Calculations on ZrPdSn (No. 216) ((111)-plane biaxial strain: +1.5%) with PBE yield an a-axis lattice constant of 6.432 angstrom, a density of 7.901 g/cm³, a ⟨dNN⟩ of 2.751 angstrom, a shortest Sn–neighbor distance in the first coordination shell of 2.758 angstrom, a longest Sn–neighbour distance in the first coordination sphere of 2.794 angstrom and an out-of-plane strain normal to (111) of -1.101 %. In experiments on unstrained ZrPdSn (AgAsMg type, F-43m), the density is 8.32 g/cm³ (powder, X-ray density). In experiments on unstrained ZrPdSn (F-43m), a = 6.321 Å (diffraction).
Calculations on paraelectric CsH2PO4 ([001], [010] shear strain component = +3.38%) with LAK yield an electron band mass of 0.46 m_e.